Lu2Ge2Se5 (space group P-3m1) by r2SCAN+D4 -> computed bandgap energy 1.0 eV
NaO (space group No. 166) by r2SCAN meta-GGA -> atomic volume 13 A^3/atom [experiment: NaO (P-62m): volume = 12.48 Å³/atom (diffraction)]
ZnMnSnO4 (space group P4122) by r2SCAN meta-GGA -> net magnetic moment μ 0.0 μB per atom
B4Hg4Ti3(0001) (space group No. 164) by r2SCAN meta-GGA -> WF 4.5 eV
Ba16InO24Zr3 (space group No. 1) by r2SCAN0 -> computed bandgap energy 2.6 eV
MgMoO6Pt (space group No. 149) by DD-r2SCANH with spin-orbit coupling -> DD-r2SCANH minimum direct gap minus fundamental gap 0.00 eV
BaB4 (space group I4/mmm) by r2SCAN+rVV10 -> mass per unit volume 4.39 g/cc, energy relative to competing phases 64 meV/atom, crystal binding energy relative to isolated atoms 5.90 eV per atom, density of states at the Fermi level 0.05 per eV per atom
Co3Ga2Ge (space group Pmma) by r2SCAN meta-GGA (remark: the magnetic order is undecided) -> largest atom-resolved magnetic moment 0.90 Bohr magnetons, Js 0.26 T, magnitude of the spin polarisation P at the Fermi energy 35 %, E(lowest non-FM order) − E(FM) -1 meV per magnetic atom
MgN2W (space group No. 187) by r2SCAN meta-GGA -> energy relative to competing phases 28 meV/atom
Y3Ir4Tl2 (space group I4/mmm) by r2SCAN meta-GGA -> net magnetic moment μ 0.0 μB per atom
Al2B3Cd (space group No. 164) by r2SCAN meta-GGA -> net magnetic moment μ 0.0 μB per atom
SrCu2Si2 (space group I4/mmm) by DFT (PBEsol) -> shear modulus 61 GPa, Young's modulus E 151 GPa
FeNi2 (space group No. 71) by r2SCAN meta-GGA -> atomic volume 11 A^3/atom
OSc3 (space group No. 166) by r2SCAN meta-GGA -> mass per unit volume 3.08 g/cc, crystal binding energy relative to isolated atoms 5.26 eV per atom, density of states at the Fermi level 0.517 per eV per atom
wurtzite GaP by r2SCAN meta-GGA -> shear modulus 57 GPa, Young's modulus E 141 GPa [experiment: GaP (F-43m): shear modulus = 55.3 GPa (isotropic average of measured elastic constants), Young's modulus = 140 GPa]
Cu3Mg2O6Sb (space group No. 12) by HSE06 hybrid DFT -> computed minimum direct band gap 2.51 eV, mass per unit volume 5.30 g/cc
Cu3LiMgS7Si2 (space group No. 9) by r2SCAN meta-GGA -> ΔHf -0.8 eV per atom
RaGeSi5N8 (space group Pmn21), B on Si's site by r2SCAN, against HSE06's band edges -> donor level below the CBM 3.47 eV, ionisation energy of the defect's deepest level with respect to the closer band edge 1.71 eV, acceptor energy level EA measured from the top of the valence band 1.71 eV
Cd2MgTe3 (space group No. 44) by HSE06 hybrid DFT -> ΔHf -0.7 eV per atom
RbNi12Be8CdAs4 (space group Pmmm) by r2SCAN meta-GGA -> shear modulus 42 GPa, Young's modulus E 109 GPa
AlCu16Ge7PrS32Zn7 (space group No. 8) by B3LYP -> mass per unit volume 4.07 g/cc, energy relative to competing phases 32 meV/atom
Ir2As (space group Fm-3m), (210) surface by r2SCAN+rVV10 -> WF 5.3 eV
Al6Co7Fe2 (space group No. 166) by r2SCAN meta-GGA -> atomic volume 12 A^3/atom
Ag23S8Br8Cl (space group Pm) by r2SCANh -> ΔHf -0.3 eV per atom
Cd11Hg9S16Te4 (space group No. 81) by r2SCAN+rVV10 -> K0 57 GPa
AgCuNa2PdPt(0 0 1) (space group No. 8) by r2SCAN meta-GGA -> r2SCAN molecular adsorption energy of H2O -0.69 eV
GeSr4Zn2(1 0 1) (space group No. 62) by r2SCAN meta-GGA -> r2SCAN molecular adsorption energy of NH3 -0.79 eV
ClGaNiS2 (space group No. 160) by r2SCAN+rVV10 (remark: the magnetic order is undecided) -> net magnetic moment μ 0.0 μB per atom
C2LaN4Na (space group No. 97) by an estimate of Ce³⁺'s light (r2SCAN+U ΔSCF and a learned potential's force constants, scaled to measurement) -> estimated Ce³⁺ 5d→4f emission energy 2.98 eV
Mg5O30RhSn11Tl(2 0 -3) (space group No. 8) by r2SCAN meta-GGA (remark: may be polar) -> E_surf 1.2 J/m^2
BaCuScSe3 (space group No. 63) by r2SCAN meta-GGA -> ΔHf -1.7 eV per atom
Ge2Y(0 2 1) (space group No. 63) by r2SCAN meta-GGA -> WF 4.1 eV